Computed values

Crystal  Symmetry  System  Functional  Computed band gap [eV]  experiment
rhombohedral SrTl2O2  R-3m  atomically thin sheet, 2 layers  rVV10  1.87  -
rhombohedral AuCu5Sn6  R-3  (11-20)-oriented surface, 7.2 Å film  DFT-HSE06  0.00  -
Ni6Zn2N  -  (111) surface slab, about 12 Å thick (on the ordered crystal's own axes), with Cu for the outermost Ni  DFT-HSE06  0.00  -
rhombohedral TiSnPtS6  R3  atomically thin sheet, 1 layer  r2SCAN+rVV10  1.15  -
TeSe  P212121  (001) surface, 11.0 Å film  DFT-HSE06  0.00  bulk Se0.5Te0.5 (alloy, P3121): optical gap = 0.75 eV (approximate, nominal composition, optical absorption)
La2Ni3Si2  -  (001) film, about 12 Å thick (on the ordered crystal's own axes), with Cu for the outermost Ni  DFT-HSE06  0.00  -
orthorhombic La5FeAg2  Pbam  (010)-oriented surface, 12.2 Å film  DFT (LDA)  0.00  -
orthorhombic TaNb5Cd4  Cmmm  -  DFT-PBEsol  0.00  -
monoclinic ZrAlNb2C3  Cm  -  SCAN  0.00  -
rhombohedral SnHgSe2  R3m  -  HSE06+D3  0.90  -
monoclinic Mo2SSe2Te  Cm  -  HISS  1.33  -
orthorhombic V3C2  Cmcm  (010)-oriented surface, 9.3 Å film  DFT-HSE06  0.00  -
orthorhombic VNbO4  Cmm2  (010)-oriented surface, 10.0 Å film  HISS  0.00  -
rhombohedral Bi2AsS  R-3m  -  DFT-HSE06  0.00  -
AlGeP  P3m1  (11-20) surface, 7.8 Å film  HSEsol  1.02  -
Pt3Pd2Zn4  P-3m1  (10-11) surface, 10.1 Å film  DFT-HSE06  0.00  -
tetragonal MnFeB2  I41md  -  SCAN+rVV10  0.00  -
cubic Co2AlGa  Fm-3m  -  DFT-HSE06  0.00  -
tetragonal CaRuCoSi2  I-4m2  (100)-oriented surface, 10.0 Å film  HSEsol  0.00  -
monoclinic RhAgP2O8  C2/m  -  PBEsol+DMFT  0.00  -
tetragonal Sc2Zr2Ag  I4/mmm  (110)-oriented surface, 6.7 Å film  v2-sregTM  0.00  -
Au3Ag2  P4/m  (110) surface, 13.5 Å film  DFT-HSE06  0.00  -
trigonal Ru4Rh  P-3m1  (0001)-oriented surface, 21.3 Å film  WC  0.00  -
tetragonal SrCu2SiS4  I-42m  (100)-oriented surface, 15.3 Å film  SG4  1.35  bulk SrCu2SiS4 (P3121): band gap = 3.04 eV (powder, 295 K, diffuse reflectance)